Computed values

r²SCAN+rVV10 run on NaMn2SbTe in P1, #1 finished: net magnetic moment μ = 0.00 Bohr magnetons per atom
r²SCAN run on Mn6CoGe6 in P6/mmm finished: maximum local moment m_max = 2.52 μB, saturation magnetization = 1.04 T, absolute DOS spin polarization at EF = 49 %, ferromagnetic stabilization energy relative to the lowest competing magnetic order = 17 meV per magnetic atom
r²SCAN+rVV10 run on Li2MnSe2 in Pmn21, #31 finished: enthalpy of formation = -1.19 eV atom⁻¹
r²SCAN run on NaGa2Bi2 in P63/mmc, #194 finished: atomic volume = 30.1 Å^3/atom
r²SCAN+rVV10 run on Li5O2(O2) in C2/m, #12 (remark: the magnetic order is undecided) finished: maximum local moment m_max = 0.45 μB, saturation magnetization = 0.15 T, ferromagnetic stabilization energy relative to the lowest competing magnetic order = 0.0 meV per magnetic atom
r²SCAN run on AgCuO2 in P21/c, #14 finished: crystallographic density Dx = 7.30 g/cc, energy relative to competing phases = 25 meV per atom, cohesive energy = 3.60 eV atom⁻¹
r²SCAN run on SrMn2H6 in I41md, #109 finished: crystallographic density Dx = 3.71 g/cc, energy relative to competing phases = 28 meV per atom, cohesive energy = 2.77 eV atom⁻¹, DOS at the Fermi level = 0.20 per eV per atom
r²SCAN+rVV10 run on K4Zn3In2Sb3 in P3m1, #156 finished: shear modulus μ = 15 GPa, Young's modulus of elasticity = 39 GPa
r²SCAN+rVV10 run on MgAs4 in P21/c finished: net magnetic moment μ = 0.00 Bohr magnetons per atom
r²SCAN run on ZrTi2 in P6/mmm, #191 finished: shear modulus μ = 58 GPa, Young's modulus of elasticity = 145 GPa
r²SCAN+U run on PbFeF6 in R-3 finished: enthalpy of formation = -2.39 eV atom⁻¹
HSE06 run on alpha-SnTe finished: calculated minimum direct band gap = 0.34 eV; vs observed: SnTe (Fm-3m): band gap 0.2 eV
r²SCAN run on Nb2NH in P63/mmc, #194 finished: atomic volume = 10.4 Å^3/atom
r²SCAN run on Ni6Si2B in P-62m, #189 finished: crystallographic density Dx = 7.73 g/cc, energy relative to competing phases = -16 meV per atom, cohesive energy = 5.29 eV atom⁻¹, DOS at the Fermi level = 0.41 per eV per atom
r²SCAN run on CsZn3ScSe5 in R3m finished: enthalpy of formation = -1.23 eV atom⁻¹
r²SCAN run on LiDySb2 in P4/nmm, #129 finished: crystallographic density Dx = 7.02 g/cc, energy relative to competing phases = 22 meV per atom, DOS at the Fermi level = 0.20 per eV per atom
r²SCAN+rVV10 run on BaSrAl8Te14 in P1 finished: net magnetic moment μ = 0.00 Bohr magnetons per atom
r²SCAN run on A15 V3Ir in Pm-3n, #223 finished: enthalpy of formation = -0.56 eV atom⁻¹
r²SCAN+U run on CrVO3 in R32, #155 finished: atomic volume = 9.9 Å^3/atom
r²SCAN+D4 run on B2H6 in Cmce, #64 finished: net magnetic moment μ = 0.00 Bohr magnetons per atom
r²SCAN run on Li2EuCd in Fm-3m, #225 finished: crystallographic density Dx = 4.89 g/cc, cohesive energy = 1.72 eV atom⁻¹, DOS at the Fermi level = 0.849 per eV per atom
r²SCAN run on SrTi(BO3)2 in R-3c finished: atomic volume = 11.3 Å^3/atom
PBE run on ErW2B2 in C2/c, #15 (remark: 4f moments left out) finished: net magnetic moment μ = 0.00 Bohr magnetons per atom
r²SCAN run on CdSiN2 in I-42d, #122 finished: enthalpy of formation = -0.73 eV atom⁻¹